Simulation summary

In experiments on Ti (P63/mmc), the volume is 17.64 Å³/atom (diffraction). We ran r2SCAN meta-GGA on omega-phase Ti and found that its volume per atom is 17.0 Å³/atom.
When orthorhombic InMo3Cr2V6 in Immm (pressure: 9 GPa) is calculated with CHGNet 0.3.0 (machine-learned potential), the volume per atom is 13.6 Å³/atom.
When Sr2In6Ga in P-3m1 is calculated with r2SCAN meta-GGA, the volume per atom is 27.3 Å³/atom.
When Rh4Sb4SeS3 in R3 is calculated with HSE06 hybrid DFT, the volume per atom is 18.6 Å³/atom.
Measurements on SiC (R3m) find a volume of 10.35 Å³/atom (diffraction). When 4H-SiC in P63mc is calculated with DFT (PBEsol), the volume per atom is 10.3 Å³/atom.
When monoclinic CdAg2SiS2Se2 in C2 ([010] axis strained uniaxially by +1.6%) is calculated with DFT (PBEsol), the volume per atom is 23.2 Å³/atom.
As measured, FeTe2 (Pnnm) has a volume of 21.44 Å³/atom (diffraction). When marcasite FeTe2 in Pnnm is calculated with r2SCAN+rVV10, the volume per atom is 20.9 Å³/atom.
When tetragonal ZnCdGeSe4 in I-4 ((001) plane strained biaxially by -4.5%) is calculated with DFT (PBEsol), the volume per atom is 23.7 Å³/atom.
In the lab, Gd3SbO3 (C2/m) shows a volume of 19.30 Å³/atom (293 K, diffraction). When monoclinic Gd3SbO3 in C2/m is calculated with DFT (PBEsol) (remark: not the ground state), the volume per atom is 18.8 Å³/atom.
In experiments on C18Br2F10N2S2 (P21/c) at ambient pressure, the volume is 14.10 Å³/atom (110 K, diffraction). When monoclinic C18Br2F10N2S2 in P2_1/c (pressure: 2 GPa) is calculated with r2SCAN+D3(BJ)-ATM, the volume per atom is 12.6 Å³/atom.
We ran PET-MAD-S 1.6 (machine-learned potential) on rhombohedral ZnCaSeTe in R3m and found that its volume per atom is 31.8 Å³/atom.
In experiments on unstrained InTe (Fm-3m), the volume is 29.22 Å³/atom (diffraction). We ran DFT (PBEsol) on InTe-I ([001] axis strained uniaxially by +2.4%) and found that its volume per atom is 30.6 Å³/atom.
When KLaTi2O6 in C2/m is calculated with DFT (PBEsol), the volume per atom is 16.7 Å³/atom.
When KNaAl2Ge2 in P4mm (at 6 GPa) is calculated with r2SCAN meta-GGA, the volume per atom is 20.7 Å³/atom.
We ran PET-OMat-S (machine-learned potential) on orthorhombic Co2Ge in Pnma ([010] axis strained uniaxially by +0.8%) and found that its volume per atom is 11.6 Å³/atom.
We ran SevenNet-l3i5 (machine-learned potential) on tetragonal Pt7Cr in I4/mmm ([001] axis strained uniaxially by -1.5%) and found that its volume per atom is 15.4 Å³/atom.
When unstrained AlAgS2 (I-42d) is measured, the volume is 20.80 Å³/atom (diffraction). We ran PET-OMat-S+D3(BJ) (machine-learned potential) on chalcopyrite AlAgS2 ((100) plane strained biaxially by +1%) and found that its volume per atom is 20.9 Å³/atom.
When In4NP3 in Pmm2 is calculated with DFT (PBEsol), the volume per atom is 22.5 Å³/atom.
In experiments on unstrained IrTi (P4/mmm), the volume is 15.21 Å³/atom (diffraction). We ran DFT (PBEsol) on L10 IrTi ([001] axis strained uniaxially by -0.8%) and found that its volume per atom is 14.6 Å³/atom.
When orthorhombic Cu4Ru2NbTa in Pmm2 ([001] axis strained uniaxially by +2%) is calculated with DFT (PBEsol), the volume per atom is 13.5 Å³/atom.
When trigonal GaCoSrO6 in P-31m is calculated with PET-OMat-S (machine-learned potential), the volume per atom is 13.4 Å³/atom.
We ran vdW-DF-cx on tetragonal Cu6PtNi in P4/mmm and found that its volume per atom is 11.8 Å³/atom.
In experiments on TaLi3O4 (C2/c), the volume is 9.39 Å³/atom (diffraction). When beta-TaLi3O4 is calculated with MACE-MPA-0 (machine-learned potential), the volume per atom is 9.7 Å³/atom.
When tetragonal VTiO4 in I-4m2 ((001) plane strained biaxially by -0.75%) is calculated with r2SCAN meta-GGA, the volume per atom is 11.1 Å³/atom.
Measurements on LuAsO4 (I41/amd) find a volume of 12.53 Å³/atom (diffraction). We ran DFT (PBEsol) on xenotime-type LuAsO4 and found that its volume per atom is 12.7 Å³/atom.
We ran rev-vdW-DF2 on trigonal PtSnNbS6 in P3m1 (pressure: 2 GPa) and found that its volume per atom is 19.3 Å³/atom.
When tetragonal SnSi7 in P-4m2 is calculated with vdW-DF-cx, the volume per atom is 22.2 Å³/atom.
We ran PET-OMat-S (machine-learned potential) on hexagonal CuNiLaNaAs2 in P-6m2 and found that its volume per atom is 20.6 Å³/atom.
We ran r2SCAN+D3(BJ) on cubic GeH4 in I-43m (pressure: 1 GPa) and found that its volume per atom is 12.3 Å³/atom.
When GaCo2Zr Heusler alloy is calculated with r2SCAN meta-GGA, the volume per atom is 13.7 Å³/atom.
When trigonal NiRh5 in P-3m1 is calculated with rVV10, the volume per atom is 14.0 Å³/atom.
We ran rev-vdW-DF2 on rhombohedral Ga3B4N4P3 in R3m (pressure: 4.5 GPa) and found that its volume per atom is 10.9 Å³/atom.